Calculated properties

## tantalum vanadium niobium oxide TaVNb₂O₁₀ in Cm, monoclinic, under 5 GPa
rSCAN results
remark: doubtful: the cells may differ in a second way, such as a distortion that only some of them made, so their differences needn't come from the stated change
electron effective mass: 0.98 electron masses

## lithium osmium tin oxide LiOsSn₂O₆ in Fm3̄m, cubic
DFT (PBE) results
volume: 12 Å³ per atom

## intermetallic CuWMoAl in F4̄3m, cubic
DFT-LDA results
density of states within about 0.2 eV of the Fermi level: 0.550 states/eV per atom
mean Fermi velocity: 5.203 10⁵ m/s

## Ga₂NP in P3m1, trigonal, (0001)-plane biaxial strain: -0.5%
MACE-MPA-0 (machine-learned potential) results
energy relative to the unstrained cell: 0.322 meV/atom
mean in-plane stress, positive in tension: -0.642 GPa

## TaAl in C2/m
DFT (PBE) results
volume: 17 Å³ per atom

## lithium strontium nitride Li₄SrN₂ in I4₁/amd, tetragonal, (001)-plane biaxial strain: -1%
DFT (PBEsol) results
strain normal to the (001) plane: 0.422 %

## Cs₂Sn₂Cl₃Br₃ in P4̄m2, tetragonal
DFT (PBE) results
remark: without LO-TO splitting
highest zone-center phonon: 182 cm⁻¹

## lead tin chloride PbSnCl₄, 2D form, uniaxial strain of +2% parallel to the shortest primitive vector
HSE06@PBE results
remark: doubtful: the step to a band edge, which was taken from another method's bands, may not hold here
calculated band gap: 3.3 eV

## SnGe3O8 in P2, -1% uniaxial strain along [001]
optB88-vdW results
volume: 10 Å³ per atom

## CdSbBiS in P4/nmm, at 3 GPa
DFT (PBEsol) results
volume: 23 Å³ per atom

## Mo2SSe3, sheet, +1.6% biaxial strain in its plane
HSE06@PBE results
remark: doubtful
electron affinity: 4.0 eV

## Ga2AlN3 in I-4m2, +3% shear strain between [100] and [001]
DFT (PBEsol) results
remark: without LO-TO splitting
highest zone-center phonon: 734 cm⁻¹

## ordered Mo₀.₅W₀.₅O₂ in P6̄m2, hexagonal
revTPSS results
electron effective mass: 0.63 electron masses

## wurtzite AlN in P63mc
r2SCAN+D3(BJ) results
lowest optical phonon at the zone centre (negative if imaginary): 249.5 cm⁻¹
mean electronic relative permittivity: 4.186
long-wavelength refractive index (mean over directions): 2.046
birefringence (extraordinary less ordinary index): 0.047
measured: electronic permittivity = 4.6, refractive index = 2.1 (wurtzite, at 555 nm, 300 K)

## tantalum germanide TaGe in P6₃/mmc, hexagonal, at 4 GPa, starting from the NiAs-type structure
PET-OMAD-S (machine-learned potential) results
enthalpy relative to the zinc blende structure: -1452 meV/atom

## MgRh6P4 in P-6m2, +2% biaxial strain in the (0001) plane
r2SCAN meta-GGA results
density of states within about 0.4 eV of the Fermi level: 0.439 states/eV per atom
mean in-plane stress, positive in tension: 5.319 GPa

## sodium platinum manganese oxide Na₃PtMnO₄ in Cmcm, orthorhombic
PBE+U results
magnetic moment: 0.0 μB per atom

## RuPtInSb in Cm, +1.2% biaxial strain in the (001) plane
DFT (PBE) results
density of states within about 0.2 eV of the Fermi level: 0.488 states/eV per atom
energy relative to the unstrained cell: 3.889 meV/atom
mean in-plane stress, positive in tension: 2.581 GPa

## WMoS₂Se₂ in P3m1, trigonal, +2% [112̄0] uniaxial strain
DFT-LDA results
volume: 18 Å³ per atom

## SnPbSSe, sheet
AM05 results
lowest optical phonon at the zone centre (negative if imaginary): 25.94 cm⁻¹

## intermetallic YFe₄Al₈ in I4/mmm, tetragonal
DFT (PBE) results
lattice constant a: 8.698 Å
lattice constant c: 5.023 Å
measured: a = 8.756, c = 5.045 Å (single crystal, single-crystal X-ray diffraction)

## Ca3Cu2NiSn3 in Imm2
DFT (PBE) results
largest spin moment on one atom: 0.000 μB

## Ga₅AlP₂As₄ in R3, rhombohedral, under 4 GPa
DFT (PBEsol) results
volume: 21 Å³ per atom

## TiSe₂O₆ in P2₁/c, monoclinic, (100)-plane biaxial strain: -1.5%
SevenNet-0 (machine-learned potential) results
lowest optical phonon at the zone centre (negative if imaginary): 39.33 cm⁻¹